Hg27S26Br [F-43m, No. 216] by HSE06 -> crystallographic density D_x 7.38 g/cm3, decomposition energy ΔE_d (compound minus competing phases) 8 meV atom⁻¹
Pt3Ge [I4/mcm] by PBEsol -> cell volume per atom 15.0 A^3/atom
Cd3Te2Se(010) [Cc, No. 9] by band alignment (HSE06, as a correction to r²SCAN+rVV10) -> HSE06 driving force for photocatalytic H₂ evolution at pH 7 -0.23 eV, VBM offset below the O₂/H₂O redox level at pH 7 (HSE06) 0.55 eV, lesser of the H₂ and O₂ evolution margins in neutral water at the lowest-energy facet with the HSE06 hybrid functional -0.23 eV
CdPd2Cs2 [R-3m, No. 166] by r²SCAN+rVV10 -> net spin moment 0.06 μ_B/atom
Ba4Cu2O7 [Cmmm] by r2SCAN -> modulus of elasticity in shear 27 GPa, E-modulus 67 GPa
Cd4HgTe5 [I-4, No. 82] by HSE06 -> calculated min. direct gap 1.23 eV; vs measured: Cd4HgTe5 (alloy, F-43m): band gap = 1.05 eV (300 K, optical transmission)
Al4Mn [I4/m, No. 87], neutral Mn vacancy (V_Mn), in the manganese-rich limit by r2SCAN -> E_form 1.88 eV
Ga8Cu3Pd [Pm-3m, No. 221] by r2SCAN -> cell volume per atom 16.2 A^3/atom
Ho2LaSi4(112) [Immm, No. 71] by r2SCAN -> E_surf 1.06 J/m^2
AgGe3S8F48 [C2/m] by HSE06 -> calculated band-gap energy 1.81 eV
Ti2ScN3(010) [Immm, No. 71] by RPBE -> RPBE ΔE_ads(*O) -0.355 eV
HfLaN2(10-14) [R-3m, No. 166] by the study of adsorption in HSE06 (starting from r²SCAN's structures) -> adsorption energy E_ads of H at the HSE06 level -0.33 eV, adsorption energy E_ads of S at the HSE06 level -1.45 eV, ΔΔE_ads(H − S) from HSE06 hybrid DFT 1.12 eV